Computed values

1. Cu7Sb (Fm-3m): HSE06 hybrid DFT (remark: doubtful: it includes the strain energy of another functional's geometry) energy of formation 0.04 eV per atom
2. Ba3Ge4 (Immm): WC (remark: doubtful: it includes the strain energy of another functional's geometry) energy of formation -0.67 eV per atom
3. BiIn3Pd2 (Fmm2): PET-OMat-S (machine-learned potential) energy of formation -0.34 eV per atom
4. Zr5Ge (P-62m): MACE-MPA-0 (machine-learned potential) energy of formation -0.17 eV per atom
5. Hf3Zr3RuBi2 (P-62m): AM05 energy of formation -0.40 eV per atom
6. CrNb3N4 (R-3m): r2SCAN meta-GGA (remark: doubtful) energy of formation -1.05 eV per atom
7. ZnS (Cmcm): RPA@r2SCAN energy of formation -0.73 eV per atom [experimental value: ZnS (F-43m): formation enthalpy = -206.1 kJ/mol]
8. GaIn3NAs3 (R3m): SOGGA (remark: doubtful: it includes the strain energy of another functional's geometry) energy of formation 0.12 eV per atom
9. Sc2CdO4 (P-42m): MACE-MPA-0 (machine-learned potential) energy of formation -2.73 eV per atom
10. Zn2Pd3AgCa4 (C2): HSE06 hybrid DFT energy of formation -0.64 eV per atom
11. BeCd2SSe2 (Imm2): DFT (PBEsol) energy of formation -0.61 eV per atom
12. CrPSe3 (C2/m): DFT-LDA (remark: doubtful: it includes the strain energy of another functional's geometry) energy of formation -0.18 eV per atom
13. Mn3W5 (I4/mmm): MS-B86bl (remark: doubtful: it includes the strain energy of another functional's geometry) energy of formation 0.15 eV per atom
14. Cs2AgCoCl6 (P-3m1): DFT (PBEsol) energy of formation -1.21 eV per atom
15. Zr5IrGa2 (I4/mmm): optB88-vdW (remark: doubtful: it includes the strain energy of another functional's geometry) energy of formation -0.46 eV per atom
16. CdKRbO2 (I4mm): r2SCAN meta-GGA energy of formation -1.22 eV per atom
17. Ga2NbZr3C2 (P-3m1), P-3m1 order with 0% unlike pairs: MACE-MPA-0 (machine-learned potential) energy of formation -0.70 eV per atom
18. iron indium sulfide (I-4): r2SCAN meta-GGA energy of formation -0.67 eV per atom
19. Y2Sr2O5 (P4/mmm): MS2 energy of formation -3.17 eV per atom
20. Bi4Ti4Cd3Mg (Amm2): PET-OMat-S (machine-learned potential) energy of formation -0.10 eV per atom
21. Sc6SnTe4S (C2/m): PET-MAD-S 1.6 (machine-learned potential) energy of formation -1.35 eV per atom
22. HgGaSbSe (R3m): rSCAN energy of formation -0.29 eV per atom
23. Al3InPSb3 (R3m): OFR2 energy of formation -0.25 eV per atom
24. Co2Na2O3F2 (C2): PBE+U energy of formation -1.87 eV per atom